Calculated properties

B2NAs in #8 / r²SCAN / cell volume per atom 10.2 Å3/atom
Sn3Pb2Si3 in P3m1, at 3 GPa / GGA-PBEsol / cell volume per atom 28.4 Å3/atom
Ba2InBiO6 in #123, ordered P4/mmm structure with 33% unlike-atom pairs / PET-OMat-S+D3(BJ) (machine-learned potential) / cell volume per atom 15.7 Å3/atom
Nb / optB88-vdW / cell volume per atom 18.3 Å3/atom [measured: volume 18.07 Å³/atom (diffraction)]
La3Li2Sn2 in #71 / GGA-PBEsol / cell volume per atom 28.3 Å3/atom
LaY2RhPd2Ge3 in #38 / mBEEF / cell volume per atom 19.6 Å3/atom
WTiSi2C4 in #156, ordered P3m1 structure with 30% unlike-atom pairs / r²SCAN / cell volume per atom 11.7 Å3/atom
ZrSeTe in #11 / rev-vdW-DF2 / cell volume per atom 27.9 Å3/atom
NaRuS3 in #148 / r²SCAN / cell volume per atom 20.9 Å3/atom
VRh8 in #139, pressurized to 9 GPa / GGA-PBEsol / cell volume per atom 13.0 Å3/atom
CaCuO2 in #11 / GGA-PBEsol / cell volume per atom 12.3 Å3/atom
V3Pd2Pt in #123 / PET-OMat-S (machine-learned potential) / cell volume per atom 14.2 Å3/atom
MoCu2B4 in #71, uniaxial [010] strain of +0.75% / PET-OMat-S (machine-learned potential) / cell volume per atom 9.0 Å3/atom
In in #223 / HSE / cell volume per atom 27.4 Å3/atom [measured: In (I4/mmm): volume 25.49 Å³/atom (diffraction)]
In4GaAs3Bi2 in Imm2 / r²SCAN / cell volume per atom 25.4 Å3/atom
PbBi2Te2Se2 in P2/m, -1.5% uniaxial strain along [100] / rev-vdW-DF2 / cell volume per atom 31.9 Å3/atom